Volume: theory against experiment

### Mo3Te2Se7Br10 (P-1)
| source | value | notes |
|---|---|---|
| r2SCAN+rVV10 | 31.01 Å³/atom | calculated |
| experiment | 30.88 Å³/atom | 295 K, diffraction |

### C7H2NBr3 (P21/m)
| source | value | notes |
|---|---|---|
| r2SCAN+rVV10 | 16.04 Å³/atom | calculated |
| experiment | 16.62 Å³/atom | 173 K, diffraction |

### Tl2Cd2(SO4)3 (P213)
| source | value | notes |
|---|---|---|
| PBE0 | 15.29 Å³/atom | calculated |
| PBE | 15.69 Å³/atom | calculated |
| HSE06 | 15.34 Å³/atom | calculated |
| LDA | 13.99 Å³/atom | calculated |
| r2SCAN | 14.83 Å³/atom | calculated |
| experiment | 14.69 Å³/atom | diffraction |

### C6H16Cu2F4N2O6P2 (P21/c)
| source | value | notes |
|---|---|---|
| r2SCAN+rVV10 | 9.09 Å³/atom | calculated |
| experiment | 9.35 Å³/atom | 120 K, diffraction |

### RbF (Fm-3m)
| source | value | notes |
|---|---|---|
| LDA | 20.42 Å³/atom | calculated |
| PBE | 22.96 Å³/atom | calculated |
| PET-MAD-S 1.6 (machine-learned potential) | 22.23 Å³/atom | calculated |
| PBE+D3(BJ) | 22.79 Å³/atom | calculated |
| SCAN | 22.08 Å³/atom | calculated |
| experiment | 22.43 Å³/atom | diffraction |

### C7H9NO2S (P1)
| source | value | notes |
|---|---|---|
| PET-OMAD-S+D3(BJ) (machine-learned potential) | 9.197 Å³/atom | calculated |
| r2SCAN+D3(BJ) | 9.436 Å³/atom | calculated |
| SevenNet-0+D3(BJ) (machine-learned potential) | 9.164 Å³/atom | calculated |
| HSE06+D3 | 9.649 Å³/atom | calculated |
| rVV10 | 9.522 Å³/atom | calculated |
| experiment | 10.14 Å³/atom | 295 K, diffraction |

### NdAu2In (Fm-3m)
| source | value | notes |
|---|---|---|
| r2SCAN | 22.27 Å³/atom | calculated |
| r2SCAN+rVV10 | 21.92 Å³/atom | calculated |
| experiment | 21.71 Å³/atom | diffraction |

### Sr3Ag2 (R-3)
| source | value | notes |
|---|---|---|
| r2SCAN | 35.8 Å³/atom | calculated |
| r2SCAN+rVV10 | 34.92 Å³/atom | calculated |
| experiment | 35.54 Å³/atom | diffraction |